Simulation summary

Within r2SCAN+rVV10, In2SrF4 (I4/mmm) (remark: without LO-TO splitting) is found to have a highest phonon wavenumber at q = 0 (without LO–TO splitting) of 353 cm-1.

Within r2SCAN+D3(BJ), orthorhombic ordered Bi2Te1.5S1.5 (Pmn21, orthorhombic) ([010], [100] shear strain component = +0.75%) (remark: without LO-TO splitting) is found to have a highest phonon wavenumber at q = 0 (without LO–TO splitting) of 280 cm-1.

Within GGA-PBEsol, YInN2 (P3m1) (remark: without LO-TO splitting) is found to have a highest phonon wavenumber at q = 0 (without LO–TO splitting) of 524 cm-1.

Within GGA-PBEsol, tetragonal ordered Zn0.8Hg0.2O (I4/m, tetragonal) (remark: without LO-TO splitting) is found to have a highest phonon wavenumber at q = 0 (without LO–TO splitting) of 542 cm-1.

Within HSE, trigonal lithium lanthanum antimonide Li3LaSb2 (P-3m1, trigonal) (at the lattice parameters of Li3LaBi2) (remark: without LO-TO splitting) is found to have a highest phonon wavenumber at q = 0 (without LO–TO splitting) of 345 cm-1.

As measured, NbS2 (3-layer polytype, R3m) at ambient pressure has a highest zone-centre phonon of 450 cm⁻¹ (Raman spectroscopy). rhombohedral niobium disulphide (R-3m, rhombohedral) (at a pressure of 0.5 GPa) was studied in GFN1-xTB (tight binding) (remark: without LO-TO splitting), where its highest phonon wavenumber at q = 0 (without LO–TO splitting) equals 359 cm-1.

tetragonal magnesium mercury zinc oxide Mg3Hg3Zn2O8 (P4mm, tetragonal) was studied in GGA-PBEsol (remark: without LO-TO splitting), where its highest phonon wavenumber at q = 0 (without LO–TO splitting) equals 556 cm-1.

SrSn4Se2S3 (Immm) was studied in PET-OMAD-S (machine-learned potential) (remark: without LO-TO splitting), where its highest phonon wavenumber at q = 0 (without LO–TO splitting) equals 226 cm-1.

rhombohedral calcium tungsten oxide Ca3W2O9 (R-3m, rhombohedral) was studied in PET-MAD-S 1.6+D3(BJ) (machine-learned potential) (remark: without LO-TO splitting), where its highest phonon wavenumber at q = 0 (without LO–TO splitting) equals 943 cm-1.

Within GGA-PBEsol, tetragonal beryllium cadmium selenide BeCd3Se4 (I-42m, tetragonal) (remark: without LO-TO splitting) is found to have a highest phonon wavenumber at q = 0 (without LO–TO splitting) of 459 cm-1.

Within GGA-PBEsol, hexagonal intermetallic LaPtSn (P-6m2, hexagonal) (remark: without LO-TO splitting) is found to have a highest phonon wavenumber at q = 0 (without LO–TO splitting) of 178 cm-1.

Within r2SCAN+rVV10, MoSTe (C2/m) (remark: without LO-TO splitting) is found to have a highest phonon wavenumber at q = 0 (without LO–TO splitting) of 367 cm-1.

Within HSE, ZrAl3-type Pd3In (I4/mmm, tetragonal) (+2% [001] uniaxial strain, lateral dimensions fixed) (remark: without LO-TO splitting) is found to have a highest phonon wavenumber at q = 0 (without LO–TO splitting) of 189 cm-1.

Within GGA-PBEsol, La2Rh3Ge (R-3m) (remark: without LO-TO splitting) is found to have a highest phonon wavenumber at q = 0 (without LO–TO splitting) of 260 cm-1.

Within GGA-PBEsol, inverse perovskite Sc3InN (-1.2% [110] uniaxial strain) (remark: without LO-TO splitting) is found to have a highest phonon wavenumber at q = 0 (without LO–TO splitting) of 502 cm-1.

tetragonal intermetallic SrMgAg (P4/nmm, tetragonal) was studied in HSE (remark: without LO-TO splitting), where its highest phonon wavenumber at q = 0 (without LO–TO splitting) equals 213 cm-1.